SnSi2GeO8 (space group P1, no. 1)
functional: PBEsol
heat of formation: -2.17 eV atom⁻¹

rhombohedral LaOF
functional: SevenNet-0 (machine-learned potential)
heat of formation: -3.88 eV atom⁻¹
observed: formation enthalpy -1211 kJ/mol (powder, 298 K, oxide melt drop solution calorimetry)

Cd2ZnHgSe4 (space group Pc, no. 7)
functional: AM05
remark: doubtful: it includes the strain energy of another functional's geometry
heat of formation: -0.50 eV atom⁻¹

Al6WO12 (space group R-3, no. 148)
functional: PBE
heat of formation: -2.71 eV atom⁻¹

Ga8Te4SeS3 (space group P3m1, no. 156)
functional: PBE+D3(BJ)
heat of formation: -0.43 eV atom⁻¹

Ca2Mn3O8 (space group C2/m, no. 12)
functional: TPSS
remark: doubtful: it includes the strain energy of another functional's geometry
heat of formation: -2.27 eV atom⁻¹

FeSi-type OsSi (space group P213, no. 198)
functional: r2SCAN
heat of formation: -0.38 eV atom⁻¹
observed: formation enthalpy -65.2 kJ/mol (298 K)

Ti2BC (space group P21/m, no. 11)
functional: PET-OMat-S (machine-learned potential)
heat of formation: -0.77 eV atom⁻¹